DFT results

Q: What does LDA give for monoclinic GeAsS3 in C2/m, monoclinic?
A: The V/N is 22 A^3/atom.

Task: estimate the MACE-MPA-0 (machine-learned potential) result for Ga5N2P2As in Imm2 (+1% uniaxial strain along [010]).
Answer: V/N 17 A^3/atom

Q: What does r2SCAN give for TaNb4Ru5 in P2/m (at 7.5 GPa)?
A: The V/N is 15 A^3/atom.

Q: What does PBEsol give for Mg2VO3 in Immm (+1% uniaxial strain along [010])?
A: The V/N is 9 A^3/atom.

Task: estimate the PBEsol result for CsNa5As2 in Immm.
Answer: V/N 32 A^3/atom

Task: estimate the HSE06 result for baddeleyite TiO2 (uniaxial strain ε = +2% along [010]).
Answer: V/N 10 A^3/atom
Measurements on unstrained TiO2 (P21/c) find a volume of 8.68 Å³/atom (diffraction).

Q: What does HSE06 give for tetragonal PdPtCu4Zn6 in I4/mmm, tetragonal?
A: The V/N is 13 A^3/atom.

Q: What does r²SCAN+SOC give for orthorhombic Y2TiN3 in Cmmm, orthorhombic?
A: The V/N is 13 A^3/atom.

Task: estimate the PBEsol result for Cs2PbCrCl6 in Fm-3m (spins ferromagnetic).
Answer: V/N 29 A^3/atom

Task: estimate the rVV10 result for orthorhombic C6H15Cl3CuN2O in Pna2_1, orthorhombic (at a pressure of 1.5 GPa).
Answer: V/N 9 A^3/atom
In the lab, C6H15Cl3CuN2O (Pna21) at ambient pressure shows a volume of 9.76 Å³/atom (93 K, diffraction).

Task: estimate the HSE06 result for monoclinic Mo4Mn5CrFe2 in C2/m, monoclinic.
Answer: V/N 12 A^3/atom

Q: What does PBEsol give for LiHfPtGa in F-43m?
A: The V/N is 15 A^3/atom.

Q: What does PET-OMat-S+D3(BJ) (machine-learned potential) give for triclinic NbI5 in P-1, triclinic (at a pressure of 8 GPa)?
A: The V/N is 29 A^3/atom.
In experiments on NbI5 (P-1) at ambient pressure, the volume is 37.95 Å³/atom (diffraction).

Task: estimate the PET-OMat-S (machine-learned potential) result for orthorhombic YSi3 in Cmcm, orthorhombic (at a pressure of 2 GPa).
Answer: V/N 19 A^3/atom

Q: What does r2SCAN give for orthorhombic CdH2F4 in Fddd, orthorhombic?
A: The V/N is 10 A^3/atom.

Task: estimate the SevenNet-l3i5 (machine-learned potential) result for tetragonal BaRhIrSn2 in P4/nmm, tetragonal.
Answer: V/N 24 A^3/atom

Q: What does AM05 give for tetragonal CrFe2ZnN in P4/mmm, tetragonal?
A: The V/N is 10 A^3/atom.

Task: estimate the r2SCAN result for antifluorite K2ReCl6 (remark: not the ground state).
Answer: V/N 27 A^3/atom
Experiment gives K2ReCl6 (Fm-3m) a volume of 26.64 Å³/atom (diffraction).

Q: What does rVV10 give for monoclinic Ta2PdS6 in C2/m, monoclinic ((100) plane strained biaxially by +1%)?
A: The V/N is 20 A^3/atom.
In experiments on unstrained Ta2PdS6 (C2/m), the volume is 19.25 Å³/atom (diffraction).

Q: What does LDA give for Pt2Mo-type VNi2?
A: The V/N is 11 A^3/atom.
In the lab, it shows a volume of 11.57 Å³/atom (diffraction).

Q: What does PBEsol give for Nb2Rh in Fmmm?
A: The V/N is 16 A^3/atom.

Task: estimate the PBEsol result for trigonal Ba2PbTe3 in P-3m1, trigonal.
Answer: V/N 39 A^3/atom

Q: What does vdW-DF3-opt1 give for ScRh4Ga3 in R-3m?
A: The V/N is 14 A^3/atom.

Q: What does PBEsol give for tetragonal MoO2 ((110) plane strained biaxially by +0.75%)?
A: The V/N is 11 A^3/atom.
Experiment gives unstrained MoO2 (P42/mnm) a volume of 11.02 Å³/atom (diffraction).

Q: What does PBEsol give for tetragonal ordered ZrGe0.5Si0.5O4 in I-4, tetragonal?
A: The V/N is 10 A^3/atom.

Q: What does PET-OMat-S (machine-learned potential) give for CuAu-ordered GaP0.5As0.5 ((001) plane strained biaxially by +1%)?
A: The V/N is 23 A^3/atom.

Task: estimate the PBEsol result for monoclinic ordered Hg0.75Zn0.25Te in Pc, monoclinic.
Answer: V/N 33 A^3/atom

Q: What does HISS give for HfTiVN4 in Cmc21?
A: The V/N is 10 A^3/atom.

Q: What does MACE-MPA-0 (machine-learned potential) give for RuRhNi2Cu8 in I4/mmm?
A: The V/N is 12 A^3/atom.

Q: What does SCAN give for hexagonal PdS in P6_3/mmc, hexagonal?
A: The V/N is 16 A^3/atom.
Measurements on PdS (P42/m) find a volume of 17.07 Å³/atom (diffraction).

Task: estimate the PBEsol result for hexagonal Sc2Co3Si in P6_3/mmc, hexagonal.
Answer: V/N 13 A^3/atom
Measurements on it find a volume of 13.96 Å³/atom (diffraction).

Task: estimate the r2SCAN result for rhombohedral ordered Mg0.4Zn0.6S0.4Te0.6 in R3m, rhombohedral (uniaxial strain ε = -2% along [1-100]).
Answer: V/N 26 A^3/atom